Simulation summary

HfWCo(110) slab (Fmmm), 6.4 Å film; MACE-MPA-0 (machine-learned potential); γ_surf 2.24 J/m2
ordered Cd0.5Zn0.5O (P3m1), neutral cadmium-site vacancy, 36-atom cell; vdW-DF2; total spin moment per cell 2 μB; maximum spin magnetic moment on a single atom 0.360 μB
arsenic triiodide, freestanding sheet; r²SCAN; valence band maximum below the vacuum level 6.33 eV
C54-titanium disilicide(001) slab, 6.4 Å film; DFT-LDA (remark: doubtful: it includes the strain energy of another functional's geometry); γ_surf 2.30 J/m2
YSc3InN5 (I4mm), carbon substitutional on nitrogen (next to 2 Sc and 4 Y), 1 in 25; GGA-PBEsol; energy of substitution 4.21 eV
ordered W0.5Mo0.5S1.5Se0.5 (Pm), freestanding sheet, 1 layer; HSE (remark: doubtful); valence band maximum below the vacuum level 6.23 eV
B2 PdAl(110) slab (Pm-3m), 8.7 Å film; GGA-PBEsol; density of electronic states g(E) within roughly 0.2 eV on either side of the Fermi level 0.399 states/eV per atom
GaTeCl (Pnnm), freestanding sheet, 3 layers; HSE06@PBE; CBM depth below vacuum 4.07 eV
ordered Mg0.75Zn0.25Se (R-3m); GGA-PBEsol; bulk modulus K 69 GPa
ordered Al0.125In0.375Ga0.5As (R3m); MACE-MPA-0 (machine-learned potential); bulk modulus K 57 GPa
CdIn2O4 (I41/amd), P substituting for O, 1 in 16; GGA-PBEsol; energy of substitution 4.94 eV
α-cristobalite-like CO2 (P41212), (100) surface, 10.2 Å film; GGA-PBE; γ_surf -0.76 J/m2
WGeSi (Cmmm), (010) surface, 4.0 Å film; r²SCAN; work function φ 4.55 eV
ordered Sn0.5Ge2Si0.5N4 (C2/m); DFT-LDA (remark: doubtful: it includes the strain energy of another functional's geometry); formation energy from the elements -0.38 eV atom⁻¹
RhCuAl4 (I422), cadmium substitutional on aluminum, 1 in 16; GGA-PBE; energy of substitution 0.79 eV
Ca2AsCl (P3m1), selenium substitutional on chlorine, 1 in 9; PET-OMAD-S (machine-learned potential); energy of substitution 1.43 eV
VPtSi (F-43m), aluminum substitutional on silicon, 12.5% Al; GGA-PBEsol; a-axis length 5.766 Å; doped-site bond distance d_avg, averaged over the 4 nearest neighbours 2.537 Å; ΔV/V (per-atom volumes) 0.364 %
cesium iodide, (110)-oriented film, about 10 Å thick; DFT-LDA; CBM depth below vacuum 1.41 eV
GeBiSbTe4 (R3m), freestanding sheet, 1 layer; DFT-LDA; valence band maximum below the vacuum level 5.15 eV
ilmenite zinc metastannate(0001) slab, 4.8 Å film; GGA-PBE; CBM depth below vacuum 4.34 eV
ordered Cd0.75Zn0.25S (Amm2); RPBE (remark: doubtful: it includes the strain energy of another functional's geometry); formation energy from the elements -0.63 eV atom⁻¹
Ga2BP3 (Cc), neutral boron self-interstitial, 36-atom cell, from the pure elements; PET-OMat-S (machine-learned potential); formation enthalpy 2.77 eV
Sn2Pb5GeTe2Se6 (Cm); DFT-LDA (remark: doubtful: it includes the strain energy of another functional's geometry); formation energy from the elements -0.34 eV atom⁻¹
CrBr3 (R-3), sheet, 2 layers; rev-vdW-DF2; average nearest-neighbor distance ⟨d_NN⟩ 2.502 Å; geometric thickness (center to center of the outermost atoms) 8.971 Å; mean spacing of neighbouring layers 6.101 Å
GaSe, neutral Se vacancy in a sheet, 64-atom cell, Ga-rich; GGA-PBEsol (remark: doubtful: it includes the strain energy of another functional's geometry); formation enthalpy 1.79 eV
Si3CGe2(11-20) slab (P3m1), 9.1 Å film; GGA-PBE (remark: doubtful: it includes the strain energy of another functional's geometry); γ_surf 0.41 J/m2
CdHgSe2 (P3m1), neutral Se vacancy (next to 1 Cd and 3 Hg), 36-atom cell, from the pure elements; GGA-PBE; formation enthalpy 1.40 eV
Sr2TiSnO6(100) slab (I4/m), 5.6 Å film; GGA-PBEsol; average nearest-neighbor distance ⟨d_NN⟩ 2.002 Å; distance between the top and bottom atomic planes of the slab 4.747 Å; shortest nearest-neighbor distance 1.747 Å
ordered MoS1.5Se0.5 (Pmn2_1), neutral molybdenum-site vacancy (next to 3 S and 3 Se), 24-atom cell, from the pure elements; MACE-MPA-0 (machine-learned potential) (remark: doubtful: it includes the strain energy of another functional's geometry); formation enthalpy 4.67 eV
Fe2Co(100) slab (Fmmm), 5.6 Å film; GGA-PBEsol; density of electronic states g(E) within roughly 0.2 eV on either side of the Fermi level 1.133 states/eV per atom; spin polarization ratio near the Fermi energy -53.94 %; maximum spin magnetic moment on a single atom 2.853 μB
ordered PbSe0.5Te0.5 (P-1); r²SCAN; atomic volume 32.1 A^3/atom
cobalt(II) chloride (C2/m); r²SCAN; maximum spin magnetic moment on a single atom 2.613 μB [lab value: CoCl2 (R-3m): ordered moment = 3 μB (for Co, by neutron diffraction)]